Calculated properties

| Compound | Space group | Case | Method | Remark | Result | observed |
|---|---|---|---|---|---|---|
| cubic SnTe | - | +2% isotropic strain within the (001) plane | DFT-PBEsol | - | mean atomic volume 32.3 A^3/atom | unstrained SnTe (Fm-3m): volume = 31.45 Å³/atom (diffraction) |
| MoNbTa$_{2}$C$_{4}$ | C2/m, No. 12 | -1.5% isotropic strain within the (100) plane | DFT-PBEsol | - | largest Mo–ligand distance in the first coordination shell 2.205 angstrom; (100) out-of-plane strain 1.215 % | - |
| TaBiF$_{8}$ | Cmmm, No. 65 | - | PBE+D3(BJ) | doubtful | harmonic mean of the directional hole effective masses 1.493 mₑ | - |
| FeCoO2 | P4/mmm | +0.75% biaxial strain in the (001) plane | PET-OMat-S (machine-learned potential) | not the ground state | mean atomic volume 10.3 A^3/atom | - |